formula	symmetry	system	theory	remark	result	lab value
LaPd3Au2	P6/mmm	-	DFT-r2SCAN	-	mean atomic volume 19 Å^3/atom	-
CdZr2N	R-3m	-	PET-OMat-S (machine-learned potential)	-	heat of formation -1.0 eV per atom	-
IrAlS	Pmn21	-	SOGGA	-	mean atomic volume 16 Å^3/atom	-
EuGe2	I4/mmm	-	HSE12s	-	calculated band gap 0.0 eV	-
IrRhCdGa	F-43m	-	rSCAN	-	mean atomic volume 15 Å^3/atom	-
zinc-blende CdSe	F-43m	-	PBE0	-	calculated lowest direct band-gap energy E_dir 2.140 eV	band gap = 1.7 eV (zincblende, 300 K)
Rb2HgGeSe4	I-42m	-	DFT-PBEsol	-	relative permittivity ε_r (electronic contribution, averaged over directions) 6.138; long-wavelength refractive index n_∞ averaged over polarisation directions 2.478	-
rhombohedral Se	R-3	at 8 GPa	HSE06+D3	-	lowest zone-center optical phonon frequency (negative if imaginary) 104.3 cm^-1	-
SbS2	C2	-	optB88-vdW	-	calculated band gap 1.0 eV	-
BN	Fmm2	-	r²SCAN+rVV10	-	first-shell N bond distance (max.) 1.445 Å	-
ordered Mg0.25Cd0.75S0.75Se0.25	P3m1	at 1 GPa	DFT-r2SCAN	-	mean atomic volume 25 Å^3/atom	-
ordered HgS0.2Te0.8	R3m	-	DFT-r2SCAN	-	mean atomic volume 34 Å^3/atom	-
Zr2RuHg	P4/mmm	-	DFT-HSE06	-	calculated band gap 0.0 eV	-
Zr3W2AlC2	P3m1	-	DFT-r2SCAN	-	mean atomic volume 16 Å^3/atom	-
K2SiN2	I4/mmm	-	AFQMC	-	atomization energy per atom 3.444 eV per atom	-
rock-salt PbTe	Fm-3m	+3.6% uniaxial strain along [111]	DFT-PBEsol	without LO-TO splitting	top zone-centre optical mode 44 cm^-1	unstrained PbTe (Fm-3m): highest zone-centre phonon = 31.7 cm⁻¹ (a transverse optical mode, at 300 K)
CuAu-ordered Ga0.5Al0.5N	P-4m2	-	GLLB-SC	-	calculated lowest direct band-gap energy E_dir 4.534 eV	-
AgIn2SbS2	I-4m2	-	DFT-PBEsol	-	G_VRH 16.06 GPa; VRH Young's modulus 43.89 GPa; C11 88.63 GPa; C12 33.42 GPa; C13 46.93 GPa; C33 62.23 GPa	-
Heusler TiCu2Al	-	-	DFT-PBEsol	without LO-TO splitting	top zone-centre optical mode 294 cm^-1	-
TaVMoCu	F-43m	-	SCAN	-	magnetic moment per atom 0.2 μ_B/atom	-
FrKI2	R-3m	-3% biaxial strain in the (0001) plane	DFT-r2SCAN	-	static ε_r 5	-
ordered Cd0.25Zn0.75Se0.75Te0.25	P3m1	+0.75% uniaxial strain along [11-20]	WC	-	E(ε) − E(0) 0.157 meV/atom; uniaxial stress σ (positive in tension) 0.324 GPa	-
NbPdGa	Fmm2	-	PET-OMat-S (machine-learned potential)	-	mean atomic volume 16 Å^3/atom	-
YScInN3	I4mm	-0.8% biaxial strain in the (001) plane	DFT (LDA)	-	E(ε) − E(0) 1.731 meV/atom; mean in-plane normal stress in the tension-positive convention -2.804 GPa	-